First-principles data

[r²SCAN+SOC] Fe6 Sc1 Sn6 in P6/mmm: Fe orbital moment for magnetization along the c axis = 0.075 μ_B, orbital moment μL of Fe for spins parallel to the a axis = 0.074 μ_B
[r2SCAN meta-GGA] Au1 S2 Ti1 in P63/mmc: zz component of the Au electric-field-gradient tensor in its principal axis system = -43.1 ×10²¹ V/m², ηQ(Au) = 0.00, magnitude of CQ(Au) = 571 MHz, highest pure quadrupole resonance frequency of gold = 285 MHz
[r²SCAN+SOC] Mn4 Ti5 Zr1 in P4/mmm: magnetocrystalline anisotropy energy per unit volume = -0.047 MJ/m³, magnetocrystalline anisotropy (MCA) = -0.011 meV per magnetic atom
[r2SCAN meta-GGA] Nb2Co2Pt in P4/mbm (remark: The state that began with all its spins parallel has moments of quite other sizes, and lies 11 meV per spin above this order in r2SCAN, which is far less than in the model. So its spins don't follow the model, and none of these values can be relied on): mean spins by Hirshfeld partitioning (Co) = 0.69 μB
[r²SCAN+rVV10] AgMg (110)–C (0001) (graphite structure) interface (remark: this method failed its lab check): interface separation energy = 0.32 J/m^2, interfacial work of adhesion (bounded above by 2γ of the metal) = 0.32 J/m^2
[r²SCAN+rVV10 shifted to the HSE06 gap] C6H8NNaO5 in Ima2: Abbe number (νd) = 5.2
[HSE06 hybrid DFT] α-germanium telluride, Ni substitutional on Ge (NiGe) (remark: further charges may be stable): (-2/0) CTL above the VBM = 0.47 eV, (-2/0) CTL below the CBM = 0.25 eV
[r²SCAN with HSE06 band edges] Ba2 Bi2 O5 in P21/c, N substitutional on O (NO), at (0, 0, 0) on Wyckoff site 2a, growth optimized to form this defect (remark: further charges may be stable): defect formation energy at the valence band maximum (q = +3) = -0.72 eV, defect formation energy at the valence band maximum (q = +2) = 0.98 eV
[r²SCAN+SOC] MnPd6Cu in P4/mmm: Mn orbital moment for magnetization along the c axis = 0.014 μ_B, orbital moment μL of Mn for spins parallel to the a axis = 0.015 μ_B
[HSE06 hybrid DFT] CaAg2F6 in P-1: magnitude of the largest Ag magnetic moment within atomic spheres = 0.62 μ_B, magnitude of the largest F magnetic moment within atomic spheres = 0.11 μ_B
[r2SCAN meta-GGA] As1 Au2 Bi1 Na4 in Amm2, 197Au Mössbauer spectrum: ΔEQ(Au) = -4.43 mm/s, zz component of the Au electric-field-gradient tensor in its principal axis system = -39.5 ×10²¹ V/m², ηQ(Au) = 0.59
[r2SCAN meta-GGA] Fe3Ir in P2/m, 193Ir Mössbauer spectrum: ΔEQ(Ir) = -0.95 mm/s, zz component of the Ir electric-field-gradient tensor in its principal axis system = -6.16 ×10²¹ V/m², ηQ(Ir) = 0.04
[r²SCAN+SOC] Co2 Ir1 Zr3 in Cmmm: magnetocrystalline anisotropy energy per unit volume = 1.65 MJ/m³, magnetocrystalline anisotropy (MCA) = 0.53 meV per magnetic atom, magnetocrystalline anisotropy field μ₀H_A = 13 T, hardness parameter κ = 4.55, upper bound on (BH)_max = 20 kJ/m³
[r2SCAN meta-GGA] Cs2PtTeO6 in P-3m1, at 300 K: lattice thermal conductivity along the a axis within a single 100 nm grain = 0.56 W m-1 K-1, lattice thermal conductivity along the b axis within a single 100 nm grain = 0.56 W m-1 K-1, lattice thermal conductivity along the c axis within a single 100 nm grain = 20 W m-1 K-1
[r²SCAN with HSE06's shift] antimony-selenium-sulfur glass (37 at.% Sb, 51 at.% Se and 12 at.% S): calculated optical band gap (Tauc) = 1.525 eV, refractive index n at λ = 1550 nm = 3.041
[r2SCAN meta-GGA] Au1 Ge5 Y8 in I-4: zz component of the Au electric-field-gradient tensor in its principal axis system = -39.8 ×10²¹ V/m², ηQ(Au) = 0.00, magnitude of CQ(Au) = 527 MHz, highest pure quadrupole resonance frequency of gold = 263 MHz
[r²SCAN+SOC] Mn2Pd8In in C2/m: m_orb(Mn) for M ∥ b = 0.017 μ_B, Mn orbital moment for magnetization along [0.16 0 1] = 0.016 μ_B
[r2SCAN meta-GGA] Ni1 Si1 U1 in Pnma: magnitude of the U spin magnetic moment with spin-orbit coupling = 1.83 μ_B
[HSE06+SOC] NaCl-type lutetium nitride: equilibrium electron-hole pair density of the undoped crystal at 600 K = 1.8e+16 cm⁻³, equilibrium electron-hole pair density of the undoped crystal at 900 K = 4.7e+17 cm⁻³
[r2SCAN meta-GGA] double perovskite strontium magnesium molybdate in I4/m, at a temperature of 300 K: lattice thermal conductivity along the a axis within a single 100 nm grain = 1.9 W m-1 K-1, lattice thermal conductivity along the b axis within a single 100 nm grain = 1.9 W m-1 K-1, lattice thermal conductivity along the c axis within a single 100 nm grain = 2.2 W m-1 K-1
[G0W0 and the Wannier-Mott model, for the lowest exciton, which may be dark or indirect] DyNiSb in F-43m, on the r2SCAN structure (remark: estimated for the indirect exciton, with the direct one at 1.45 eV, and with the binding by the Wannier–Mott model; 4f levels left out): calculated Eg^opt = 0.56 eV; vs experimental value: band gap 0.13 eV (quoted experiment)
[r²SCAN+rVV10] magnesium telluromolybdate in P21212, at a temperature of 300 K: phononic part of the thermal conductivity for heat flow along the crystallographic a axis = 3.8 W m-1 K-1, b-direction phonon thermal conductivity kph = 4.2 W m-1 K-1, κL,c = 1.4 W m-1 K-1
[r²SCAN+rVV10] Au1 Cu1 Se4 Tl2 in I-4: zz component of the Au electric-field-gradient tensor in its principal axis system = -2.38 ×10²¹ V/m², ηQ(Au) = 0.00
[r²SCAN+SOC] Hf4 In5 Mn2 in P2/m: magnetocrystalline anisotropy (MCA) = 0.085 meV per magnetic atom